According to r²SCAN+D4, Cs4Br3Cl in Im-3m (remark: without LO-TO splitting) has a highest Γ-point phonon frequency of 91 cm⁻¹. According to r2SCAN, InAl5N6 in P31m, no. 157 has a theoretical lowest direct band-gap energy E_dir of 3.643 eV. At the PBE level, ScInN2 in P3m1, no. 156 (+3.6% isotropic strain within the (0001) plane) shows a softest optical mode frequency at q = 0 (negative if unstable) of 136.8 cm⁻¹. At the PBE level, CsMnBi in P4/nmm shows a volume of 36.9 Å³/atom. Measurements on InSe (R3m) find a smallest direct gap of 1.35 eV (rhombohedral). At the HSE06@PBE level, γ-InSe in R3m, no. 160 shows a theoretical lowest direct band-gap energy E_dir of 0.854 eV. At the PBEsol level, La2MnAl8 in P4/mmm, no. 123 shows a theoretical bandgap of 0.00 eV. As measured, unstrained GeO2 (P42/mnm) has a volume of 9.22 Å³/atom (diffraction). At the PBEsol level, ideal β-cristobalite GeO2 in Fd-3m, no. 227 (+2% isotropic strain within the (110) plane) shows a volume of 21.9 Å³/atom. At the PBEsol level, In3P2As in Cc, no. 9 (uniaxial strain ∥ [001]: +1%, transverse dimensions constant) shows a theoretical lowest direct band-gap energy E_dir of 0.161 eV. At the MACE-MPA-0 (machine-learned potential) level, WCrO6 in P4/mmm, no. 123 (-2% isotropic strain within the (001) plane) shows a ΔE vs. the undeformed cell of 12.77 meV/atom and an average of the two in-plane principal stresses (tension taken as positive) of -8.410 GPa. At the MACE-MPA-0 (machine-learned potential) level, LiPtGa2 in Fm-3m (remark: without LO-TO splitting) shows a highest Γ-point phonon frequency of 320 cm⁻¹. As measured, BN (F-43m) has an electronic permittivity of 4.5 (cubic, 300 K) and a refractive index of 2.1 (zincblende, 300 K). As measured, BN (hexagonal layered (hBN), P63/mmc) has a size of the birefringence of 0.9 (single crystal, at 250 nm, optically negative, imaging spectroscopic ellipsometry). At the PBEsol level, cubic BN shows an average electronic part of the relative permittivity of 4.565, an orientationally averaged refractive index in the long-wavelength limit of 2.137 and a birefringence Δn (n_e − n_o) of 0.000. According to PBE+D3(BJ), Bi4S3Te3 in R3m (+4.5% biaxial strain in the (001) plane) has a ΔE vs. the undeformed cell of 26.91 meV/atom and an average of the two in-plane principal stresses (tension taken as positive) of 3.154 GPa.